Q: What does PBEsol give for Pd2Bi (I4/mmm)?
A: The calculated energy band gap is 0.00 eV.
In the lab, Pd2Bi (B8_1, P63/mmc) shows a band gap of 0 eV (a metal, no gap).

Task: estimate the GW (G0W0 from r2SCAN) result for AuScS2 (R-3m) (start: r²SCAN).
Answer: calculated energy band gap 2.64 eV

Task: estimate the PBE0 result for Ca2La3Ag3MgF18 (P1) (no spin).
Answer: calculated energy band gap 5.55 eV

Q: What does HSE06 give for 2H-SnS2?
A: The calculated energy band gap is 2.32 eV.
Measurements on it find a band gap of 2.1 eV (n-type).

Task: estimate the HSE06 result for LiSr3TaO6 (R-3c).
Answer: calculated energy band gap 5.43 eV

Q: What does an optimally tuned hybrid with spin-orbit coupling give for Ba2Y2O5 (C2/m)?
A: The calculated energy band gap is 5.05 eV.

Q: What does DD-r2SCANH with spin-orbit coupling give for corundum-type Ga2O3?
A: The calculated energy band gap is 5.84 eV.
As measured, it has a band gap of 5.1 eV (α, corundum).

Task: estimate the HSE06 result for SrGe2P2 (P4_2mc).
Answer: calculated energy band gap 1.08 eV

Q: What does HSE06 give for Pt7Sn8RuS8 (P1)?
A: The calculated energy band gap is 0.52 eV.

Q: What does an optimally tuned hybrid give for orthorhombic KClO4?
A: The calculated energy band gap is 11.09 eV.
When it is measured, the band gap is 6.0 eV (approximate value).

Q: What does r2SCAN give for G-phase Hf6Co7Al16?
A: The calculated energy band gap is 0.00 eV.

Q: What does HSE06 give for xenotime-type DyAsO4 (remark: 4f levels left out)?
A: The calculated energy band gap is 6.12 eV.

Q: What does DD-RSH-CAM give for kalsilite (KAlSiO4) (P6_3)?
A: The calculated energy band gap is 9.32 eV.

Task: estimate the HSE06 result for MgV2O5 (Cmcm).
Answer: calculated energy band gap 3.81 eV

Q: What does DD-r2SCANH with spin-orbit coupling give for CaZn2N2 (P-3m1)?
A: The calculated energy band gap is 2.08 eV.
In experiments on CaZn2N2 (P-3m1), the band gap is 1.9 eV (crystalline CaZn2N2, powder, 300 K, optical absorption).

Q: What does r2SCAN give for Sc6RuTe2 (Amm2) (spin polarization neglected)?
A: The calculated energy band gap is 0.00 eV.